{"formula": "NbTi3N4 (11-20)", "sg": "#166", "case": "film thickness 7.4 Å", "xc": "WC", "remark": "doubtful: it includes the strain energy of another functional's geometry", "γ_surf [J/m²]": 2.98}
{"formula": "AlGaSc2O6", "sg": "#146", "case": "neutral aluminum-site vacancy (V_Al), 40-atom cell, chemical potentials of the pure elements", "xc": "DFT (PBEsol)", "formation energy [eV]": 12.13}
{"formula": "IrGe", "sg": "Pnma", "xc": "DFT (PBEsol)", "volume per atom [Å3/atom]": 15.4, "experimental value": "volume 15.37 Å³/atom (diffraction)"}
{"formula": "open-framework silicon (Si24)", "sg": "#63", "case": "(001) surface plane, 6.3 Å thick hydrogen-passivated film", "xc": "DFT (PBEsol)", "computed band-gap energy [eV]": 0.63, "experimental value": "bulk Si (open-framework Si24, Cmcm): band gap 1.3 eV (quasidirect)"}
{"formula": "fluorite-type platinum dialuminide", "sg": "#225", "xc": "RPBE", "remark": "doubtful: it includes the strain energy of another functional's geometry", "E_form [eV atom⁻¹]": -0.84, "experimental value": "formation enthalpy -252 kJ/mol (quoted from the de Boer and Pretorius compilations)"}
{"formula": "Al2GaP3", "sg": "Cmc21", "xc": "DFT (r2SCAN)", "computed band-gap energy [eV]": 2.01}
{"formula": "chloromagnesite (magnesium chloride)", "case": "sheet, 1 monolayer", "xc": "HSE06@PBE", "E_vac − E_VBM [eV]": 9.20}
{"formula": "Ho3YN4", "sg": "#221", "xc": "PET-OMat-S (machine-learned potential)", "Hill-averaged shear modulus G_H [GPa]": 123.9, "Young's modulus (Voigt–Reuss–Hill average) [GPa]": 294.4, "highest phonon frequency at q = 0 for the cell used in the calculation [cm⁻¹]": 429.9, "ΔE_mix vs. Fm-3m HoN and Fm-3m YN [meV per atom]": 0.378, "VRH Poisson's ratio": 0.188, "polycrystalline P-wave velocity [km s⁻¹]": 5.945}
{"formula": "WTiSe4", "sg": "#187", "xc": "DFT-LDA", "computed band-gap energy [eV]": 0.00}
{"formula": "Zr2HfCN2", "sg": "#156", "case": "sulfur atom occupying a nitrogen lattice site (S_N) (next to 3 Hf and 3 Zr), dopant: S, 12.5%", "xc": "DFT (PBEsol)", "density of states within about 0.4 eV of the Fermi energy [states/eV per atom]": 0.277}
{"formula": "Si3CGe2", "sg": "#156", "case": "neutral germanium antisite on the silicon site (Ge_Si) (next to 1 C), 24-site supercell", "xc": "SCAN", "density of states within about 0.4 eV of the Fermi energy [states/eV per atom]": 0.112}
{"formula": "PdSe2", "sg": "Pa-3", "case": "(010) surface, 9.4 Å film", "xc": "SevenNet-l3i5 (machine-learned potential)", "γ_surf [J/m²]": 0.04}
{"formula": "AlGa4As3PSb", "sg": "#8", "xc": "DFT (PBEsol)", "volume per atom [Å3/atom]": 23.3}
{"formula": "Nb4CN2", "sg": "#119", "xc": "PET-OMat-S (machine-learned potential)", "volume per atom [Å3/atom]": 12.4}
{"formula": "SnPb4Se4Te (11-20)", "sg": "#160", "case": "film thickness 4.3 Å", "xc": "WC", "computed band-gap energy [eV]": 1.36, "experimental value": "bulk SnPb4Se4Te (alloy, Fm-3m): band gap 0.14 eV (300 K, handbook value)"}
{"formula": "Ga4PAs3 (010)", "sg": "#8", "case": "film thickness 8.0 Å", "xc": "DFT-LDA", "conduction band minimum below the vacuum level [eV]": 4.09}
{"formula": "Sn4Cu3Au", "sg": "#12", "case": "lithium atom occupying a gold lattice site (Li_Au), on 1 of 4 sublattice sites", "xc": "DFT-LDA", "density of states within about 0.4 eV of the Fermi energy [states/eV per atom]": 0.342}
{"formula": "rock-salt barium oxide (001)", "sg": "#225", "case": "film thickness 14.0 Å", "xc": "DFT (PBEsol)", "γ_surf [J/m²]": 0.38}
{"formula": "Ti4Si3Ge", "sg": "Fmmm", "case": "neutral Si vacancy (next to 2 Ge, 2 Si and 8 Ti), 32-atom cell, from the pure elements", "xc": "rev-vdW-DF2", "remark": "doubtful: it includes the strain energy of another functional's geometry", "formation energy [eV]": 1.98}
{"formula": "Sn2HfSiO8", "sg": "#5", "xc": "DFT (PBE)", "electron effective mass [m_e]": 0.75}
{"formula": "Li2H4O2BrCl", "sg": "#11", "xc": "PBE+D3", "ΔE_mix vs. Cmcm LiH2OCl and Cmcm LiH2OBr [meV per atom]": 3.221}
{"formula": "Al4GaAs4Sb (11-20)", "sg": "#160", "case": "film thickness 6.1 Å", "xc": "PET-MAD-S 1.6 (machine-learned potential)", "γ_surf [J/m²]": 0.79}
{"formula": "Heusler InAu2Lu", "case": "neutral indium-site vacancy (V_In), 32-atom cell, chemical potentials of the pure elements", "xc": "PET-MAD-S 1.6 (machine-learned potential)", "formation energy [eV]": 1.45}
{"formula": "W2TaSi6", "sg": "#69", "case": "neutral tungsten-site vacancy (V_W), 27-site supercell", "xc": "DFT (PBE)", "mean outward relaxation of the nearest neighbours around the defect [angstrom]": -0.034, "maximum displacement of a host atom from its unrelaxed position [angstrom]": 0.058}
{"formula": "dolomite-type BaB2TiO6", "sg": "R-3", "case": "Sb substituting for Ti, 1 in 4", "xc": "AM05", "remark": "doubtful: the moment doesn't fit the electron count, so bands are partly filled on this k-mesh", "net μ_spin per cell [Bohr magnetons]": 0.799, "maximum spin magnetic moment on a single atom [Bohr magnetons]": 0.219}
{"formula": "β-silicon nitride (0001)", "sg": "#176", "case": "film thickness 7.3 Å", "xc": "HSE06@PBE", "E_vac − E_VBM [eV]": 6.68}
{"formula": "Hf2CO", "sg": "#166", "case": "neutral oxygen-site vacancy (V_O), 28-site supercell", "xc": "DFT (PBEsol)", "density of states within about 0.4 eV of the Fermi energy [states/eV per atom]": 0.292}
{"formula": "InCuSSe (010)", "sg": "#9", "case": "film thickness 4.1 Å", "xc": "optB88-vdW", "conduction band minimum below the vacuum level [eV]": 4.22}
{"formula": "In2BAs3 (100)", "sg": "#44", "case": "film thickness 9.8 Å", "xc": "PET-OMAD-S (machine-learned potential)", "γ_surf [J/m²]": 0.39}
{"formula": "corundum-type indium oxide (0001)", "case": "film thickness 4.9 Å", "xc": "DFT (PBEsol)", "γ_surf [J/m²]": 1.32}
{"formula": "PdTiSi2 (010)", "sg": "#11", "case": "film thickness 5.3 Å", "xc": "PET-OMat-S (machine-learned potential)", "γ_surf [J/m²]": 1.27}
{"formula": "Nowotny–Juza CdLiAs (110)", "case": "film thickness 4.5 Å", "xc": "hybrid DFT (HSE06)", "computed smallest direct gap [eV]": 1.667}